formula  symmetry  system  method  remark  result  measured
Zr4CN3  P-3m1  -  DFT-HSE06  doubtful: it includes the strain energy of another functional's geometry  formation energy from the elements -1.6 eV/atom  -
Cu5Al  F-43m  -  DFT-PBEsol  without LO-TO splitting  ω_max(Γ) 400 cm⁻¹  -
CuPd2V  P4/mmm  -  MS1  -  average volume per atom 13 Å³/atom  -
zinc-blende boron nitride  -  (111) plane strained biaxially by -1%  DFT-r2SCAN  -  average volume per atom 6 Å³/atom  unstrained BN (F-43m): volume = 5.91 Å³/atom (diffraction)
ZrAu2  I4/mmm  on the lattice of NbAu2  DFT-r2SCAN  -  average nearest-neighbour interatomic distance 2.907 Å; average Zr-site bond length (12 nearest neighbors) 2.908 Å  -
AgAlSeTe  I2_12_12_1  -  DFT-r2SCAN  -  average volume per atom 28 Å³/atom  -
trigonal selenium  -  -0.75% strain applied along the [1-100] axis  HSE06+D3  -  theoretical energy gap 2.1 eV  unstrained Se (P3121): band gap = 1.74 eV
zinc-blende gallium nitride  -  +3% strain applied along the [111] axis  Tersoff (force field)  -  strain energy E_s 10.04 meV/atom; tension-positive uniaxial stress 9.471 GPa  -
C2CaN2Se2  C2/c  +3.6% strain along the [010] axis, no transverse cell relaxation  DFT-PBEsol  without LO-TO splitting  ω_max(Γ) 2015 cm⁻¹  -
MgYCuGa  F-43m  -  DFT-r2SCAN  -  lowest zone-centre optic mode frequency (negative when imaginary) 99.16 cm⁻¹; electron-phonon interaction constant lambda 0.396; electronic mean free path ℓ at 300 K 8.642 nm  -
CuGeY  P6_3mc  -  DFT-PBEsol  -  K_0 95 GPa  -
KPbSb  P6_3mc  -  DFT-PBEsol  -  Hill-averaged shear modulus G_H 11.07 GPa; E_VRH 28.05 GPa; second-order elastic constant C11 38.79 GPa; second-order elastic constant C12 14.77 GPa; second-order elastic constant C13 13.55 GPa  -
ordered Cd0.8Zn0.2Se  I-4m2  -  PET-OMat-S+D3(BJ) (machine-learned potential)  -  average volume per atom 27 Å³/atom  -
K6O2S  P-31m  pressurized to 1.5 GPa  SCAN  -  average volume per atom 28 Å³/atom  -
Sc9HfZr2  Immm  -  MACE-MPA-0 (machine-learned potential)  -  average volume per atom 24 Å³/atom  -
Al3As2B2P3  R3m  -  rMS-RPBEl  doubtful: it includes the strain energy of another functional's geometry  formation energy from the elements -0.2 eV/atom  -
I6LuSb  C2  (001) plane strained biaxially by -1%  optB88-vdW  -  average volume per atom 42 Å³/atom  -
KLiAl2Si2  P4mm  -  PBEsol+D3  -  theoretical energy gap 0.0 eV  -
CaLa2Li3  P4/mmm  -  DFT-PBEsol  -  K_0 21 GPa  -
S3Se3Sn2V  R3  (0001) plane strained biaxially by +1.2%  PBEsol+DMFT  -  maximum PM-phase persistent d-shell moment 0.362 Bohr magnetons; maximum instantaneous local moment of a d shell 1.834 Bohr magnetons; quasiparticle mass enhancement 1.250  -
MgO8S2Sr  R-3  +3% biaxial strain in (0001), no Poisson relaxation  HSE06+BSE  -  lowest direct exciton binding energy 1.159 eV; refractive index at 589 nm including excitonic effects 1.679  -
Ga2Ge2Mg  I4/mmm  -  MACE-MPA-0 (machine-learned potential)  -  formation energy from the elements 0.1 eV/atom  -
MgAl2O4 spinel  Fd-3m  -4.5% uniaxial strain along [111]  DFT-r2SCAN  -  strain energy E_s 23.20 meV/atom; tension-positive uniaxial stress -17.15 GPa  -
ordered In0.75Ga0.25Se0.5S0.5  R3m  +1.5% strain applied along the [11-20] axis  rVV10  -  theoretical energy gap 0.2 eV  -
ordered ZnSn0.25Ge0.75N2  P1  -  DFT-r2SCAN  -  average volume per atom 12 Å³/atom  -
RbMgAgTe2  I-4m2  -  DFT-PBEsol  -  m_e* 0.16 m_e  -
Cl2O2Sr2Zn  C2/m  -  r²SCAN+D3(BJ)-ATM  without LO-TO splitting  ω_max(Γ) 724 cm⁻¹  -
AgGa3Y4  P4/mmm  -  MGGAC  -  D(E) averaged from about 0.2 eV below to about 0.2 eV above E_F 0.479 states/eV per atom  -
PtRh2Sn  P4/mmm  -  DFT-r2SCAN  -  average volume per atom 15 Å³/atom  -
α-zinc diphosphide  P4_32_12  sheared by +1.5% between the [001] and [100] axes  DD-r²SCANH  -  theoretical energy gap 2.2 eV  unstrained ZnP2 (P41212): band gap = 2.18 eV (single crystal, 293 K)
AuSn  Cmcm  -  LAK  -  D(E) averaged from about 0.2 eV below to about 0.2 eV above E_F 0.429 states/eV per atom; mean Fermi velocity ⟨v_F⟩ 11.15 10⁵ m/s  -
Mg5O6Zn  P-3m1  -  DFT-r2SCAN  -  lattice constant a 2.977 Å; lattice constant c 14.57 Å; crystal density 4.200 g/cm3; average nearest-neighbour interatomic distance 2.099 Å; minimum distance from O to its nearest neighbors 2.087 Å; largest O–ligand distance in the first coordination shell 2.134 Å  -